Computed values

Crystal & Symmetry & System & Functional & Remark & Result & experiment \\
\hline
Ni$_{2}$O$_{5}$Sr$_{3}$ & Immm & +2.4% biaxial strain in (100), no Poisson relaxation & vdW-DF2 & - & density of states within about 0.2 eV of the Fermi level 0.515 states/eV per atom; spin polarisation near the Fermi level -62.91 %; largest spin moment on one atom 0.680 μB & - \\
GaNaSeTe & P4/mmm & - & vdW-DF-C09 & - & density of states within about 0.2 eV of the Fermi level 0.722 states/eV per atom; mean Fermi velocity 2.873 10⁵ m/s & - \\
Ba$_{3}$Fe$_{2}$O$_{6}$ & I4/mmm & - & LDA & - & formation energy -2.36 eV per atom & - \\
In$_{6}$O$_{12}$W & R$\bar{3}$ & +4.5% biaxial strain in (0001), no Poisson relaxation & PBEsol & doubtful & energy relative to the unstrained cell 48.03 meV/atom & - \\
CrCu$_{8}$O$_{6}$ & P6$_{3}$cm & - & r2SCAN & - & largest spin moment on one atom 3.180 μB & - \\
Cl$_{4}$InNa & R$\bar{3}$m & - & PET-MAD-S 1.6 (machine-learned potential) & without LO-TO splitting & highest zone-center phonon frequency 323 cm⁻¹ & - \\
W2SeTe3 & P3m1 & - & rev-vdW-DF2 & - & theoretical smallest direct gap 0.880 eV & - \\
InTe & I4/mcm & under biaxial strain of +3% in the (001) plane & PBEsol & - & theoretical band gap 0.00 eV & unstrained InTe (I4/mcm): band gap = 0.22 eV (polycrystal, optical absorption) \\
Hf$_{2}$KO$_{6}$Sc & P4/mmm & - & revTPSS & doubtful: it includes the strain energy of another functional's geometry & formation energy -2.99 eV per atom & - \\
B3 CTi & - & - & PET-OMat-S (machine-learned potential) & - & shear modulus (Hill average) 50.42 GPa; Young's modulus (Hill average) 136.8 GPa; elastic constant C11 204.5 GPa; elastic constant C12 136.2 GPa; elastic constant C44 65.44 GPa & CTi (cubic, Fm-3m): shear modulus = 182 GPa (polycrystal, 293 K), Young's modulus = 460 GPa (ceramic, approximate) \\
MgZnSn2O6 & R3 & at 4 GPa & rigid-ion Morse (force field) & - & volume 11.1 Å³ per atom & - \\
24R-CSi & - & at p = 4 GPa & PBE & - & volume 10.3 Å³ per atom & CSi (24-layer polytype, R3m) at ambient pressure: volume = 10.37 Å³/atom (diffraction) \\